Computed values

Within vdW-DF-cx, MnNiZn4Cd2 (P4/mmm, No. 123) is found to have a calculated energy gap of 0.00 eV.
Within DFT-LDA, SrBi2O4 (C2/m, No. 12) is found to have a calculated energy gap of 2.52 eV.
Within PBE0, C2H2N2S (Pnma, No. 62) (at 2 gigapascals) is found to have a calculated energy gap of 3.84 eV.
UCu2P2O10 (C2/m, No. 12) (+1% biaxial strain parallel to (010)) was studied in HSE06 hybrid DFT, where its calculated energy gap equals 3.84 eV.
Ba7Bi3N2 (I4/mmm, No. 139) was studied in DFT (PBEsol), where its calculated energy gap equals 0.00 eV.
Within HSEsol, In3Al2BAs6 (P3m1, No. 156) is found to have a calculated energy gap of 0.00 eV.
Y2TaNbO8 (Pnc2, No. 30) (at 12 gigapascals) was studied in PBE0@PBE, where its calculated energy gap equals 5.83 eV.
ordered Ga0.75Al0.25P (Cm, No. 8) was studied in HSE06@PBE, where its calculated energy gap equals 2.19 eV.
Within r2SCAN meta-GGA, Ta2SnO6 (C2/m, No. 12) (-2.4% biaxial strain parallel to (001)) is found to have a calculated energy gap of 2.55 eV.
Ba2HfO4 (I4/mmm, No. 139) (-0.5% biaxial strain parallel to (110)) was studied in WC, where its calculated energy gap equals 3.34 eV.
Cs5AuAs2 (R-3m) was studied in GW (G0W0 from HSE06), where its calculated energy gap equals 1.72 eV.
Within r2SCAN meta-GGA, ZrRhAl5 (P4/mmm) (-0.8% biaxial strain in the (100) plane) is found to have a calculated energy gap of 0.00 eV.
Nb2CSe2 (R-3m) (started as C2/m) was studied in optB88-vdW, where its calculated energy gap equals 0.00 eV.
Within GW (G0W0 from r2SCAN), NaLiGeTeO6 (R3) (+2% biaxial strain in the (0001) plane) is found to have a calculated energy gap of 5.75 eV.
Within GFN1-xTB (tight binding), a free-standing 2D crystal of WMoS3Se (uniaxial strain εyy = +1%, y in-plane and ⊥ shortest lattice vector) is found to have a calculated energy gap of 1.63 eV.
TiCoNi2Ge2 (P4mm, No. 99) was studied in HSE06 hybrid DFT, where its calculated energy gap equals 0.00 eV.
Within HSE06 hybrid DFT, Ga6PAs2Sb3 (P1) is found to have a calculated energy gap of 0.36 eV.
Within MS0, VNi3Se4 (P-42m) is found to have a calculated energy gap of 0.00 eV.
Within r2SCAN+D3(BJ), Ga4SnSb2Te (Fmm2, No. 42) (+2.4% biaxial strain parallel to (001)) is found to have a calculated energy gap of 0.00 eV.
manganese molybdate (C2/c, No. 15) was studied in HISS (remark: not the ground state), where its calculated energy gap equals 2.66 eV.
Li3AgLu4Se8 (P-3m1, No. 164) was studied in r2SCANh, where its calculated energy gap equals 2.27 eV.
Within r2SCAN+D3(BJ), In2IBr (C2/m) (remark: doubtful: it relaxed to a cell whose proportions differ from the given one's by over 8%) is found to have a calculated energy gap of 0.07 eV.
In3Al4P4Bi3 (R3m, No. 160) (fixed In3Al4P4Sb3 cell) was studied in DFT-LDA, where its calculated energy gap equals 0.00 eV.
NaF5 (I41/amd, No. 141) (at 10 gigapascals) was studied in evGW0@PBEsol, where its calculated energy gap equals 1.78 eV.
SrPd2B2 (Fddd, No. 70) was studied in vdW-DF3-opt2, where its calculated energy gap equals 0.00 eV.
Within r2SCAN meta-GGA, chromium nitride (I4/mmm, No. 139) (remark: doubtful: so small a gap may close between the k-points) is found to have a calculated energy gap of 0.02 eV.
Within evGW@r2SCAN, Nb2MoO8 (Cmm2, No. 35) is found to have a calculated energy gap of 3.02 eV.
CH2N4 (P1, No. 1) was studied in rSCAN, where its calculated energy gap equals 5.41 eV.
Within HSE12, Ba4Zr4O11 (Amm2, No. 38) is found to have a calculated energy gap of 1.06 eV.
Within rVV10, β-InSe (P63/mmc) (-1% uniaxial strain along [0001]) is found to have a calculated energy gap of 0.00 eV. When unstrained InSe (P63/mmc) is measured, the band gap is 1.28 eV.
MgC2 (P42/mnm) (+1.6% biaxial strain in the (001) plane) was studied in DFT (PBEsol), where its calculated energy gap equals 2.36 eV.
B4BiAsSb2 (Amm2) (-1.6% biaxial strain in the (001) plane) was studied in HLE17, where its calculated energy gap equals 0.69 eV.